crystal, space group, functional, remark, atomic volume [Å³/atom], lab value
Sc2Rh4Cu2B, I4/mmm, r2SCAN, -, 13.6, -
PdNi4Ag, F-43m, r2SCAN, "doubtful: a missing or small moment may come from starting with too little spin, or none", 12.3, -
silicon disulfide, P6_322, MACE-MPA-0 (machine-learned potential), -, 29.4, SiS2 (I-42d): volume = 21.34 Å³/atom (diffraction)
Fe4Co8Ga3Si, Pm-3m, r2SCAN, -, 11.3, -